LuBO₃ (P6₃/mmc, no. 194) by DFT (r2SCAN) -> formation energy -3.17 eV per atom
Ba2P2Se6 (P21/c) by DFT (r2SCAN) -> magnetic moment 0.00 μB per atom
Ta₂NbN₃S₃ (Pmmn, no. 59) by r2SCAN, averaged at 300 K -> mean hole mass 0.29 mₑ
RbInH₄ (F-43m, no. 216) by DFT (r2SCAN) -> density 2.75 g/cm³, cohesive energy 2.17 eV/atom
Sr₃YSbTe₃ (P4/mmm, no. 123) by r2SCAN+rVV10 -> formation energy -1.81 eV per atom
Ba₃Au (P-3m1, no. 164) by linear response in PBEsol -> electron-phonon coupling λ 0.40
Hg2WO4 (C2/c) by DFT (r2SCAN) -> volume 16.4 Å³ per atom
palmierite-type K₂Sr(SO₄)₂ by DFT (r2SCAN) (remark: without LO-TO splitting) -> highest zone-center phonon 1149 cm⁻¹
TeO2 (P212121), no spin by r2SCAN+rVV10 -> formation energy -1.12 eV per atom; vs observed: TeO2 (P43212): formation enthalpy -322.7 kJ/mol (298.15 K)
AgCrSe₂ (R3m, no. 160) by DFT (r2SCAN) -> largest atomic moment 2.93 μB, magnetisation 0.00 T, lead of parallel spins over the best other order -2 meV per magnetic atom; vs observed: ordered moment 2.53 μB (for Cr, at 1.5 K, by neutron diffraction, on a powder), saturation moment per atom 0.7 μB (hexagonal delafossite-type, polar R3m, single crystal, in a saturating field, pulsed-field magnetization)
Hg₂SbF₆ (C2/m, no. 12) by r2SCAN+D4 -> formation energy -2.03 eV per atom
PtB₂S₄ (I4/m, no. 87) by DFT (r2SCAN) -> formation energy -0.48 eV per atom
ZrNF (R-3m) by r2SCAN+D4 -> density 5.21 g/cm³, energy above competing phases 126 meV/atom
K6Ti2O7 (P21/c) by r2SCAN+rVV10 -> density 2.62 g/cm³, energy above competing phases 12 meV/atom, cohesive energy 4.81 eV/atom
TlSbP₂Se₆ (P2₁, no. 4) by r2SCAN+rVV10 -> volume 26.8 Å³ per atom
ZnP₂S₄ (Cc, no. 9) by DFT (r2SCAN) -> formation energy -0.35 eV per atom
Li₂PtH₂ (Immm, no. 71) by DFT (r2SCAN) -> highest vibration at Γ, without the longitudinal shift 2118 cm⁻¹, lowest optical vibration 286 cm⁻¹, frequency of H in step with its own copies 1208 cm⁻¹
cubic perovskite ScRh₃B by DFT (r2SCAN) -> volume 13.7 Å³ per atom; vs observed: volume 13.56 Å³/atom (diffraction)
NaBaAgZn (R3m) by DFT (r2SCAN) -> density 4.56 g/cm³, energy above competing phases 108 meV/atom, cohesive energy 1.96 eV/atom, states at Fermi level 0.53 per eV per atom
MoO₂Br₂ (Fmm2, no. 42) by optB86b-vdW -> volume 22.6 Å³ per atom
Ta₂MoRe (Fm-3m, no. 225) by DFT (r2SCAN) -> resistivity at 300 K of a square wire 8 nm wide in r2SCAN 15.7 μΩ cm
Li2YSn (Fm-3m) by phonons alone in r2SCAN, at 300 K -> mean free path of electrons at 300 K in r2SCAN 4.9 nm
KScO₂ (R-3m, no. 166) by r2SCAN+rVV10 -> volume 13.5 Å³ per atom
SnRuSe (Pmn2₁, no. 31) by r2SCAN+rVV10 -> formation energy -0.37 eV per atom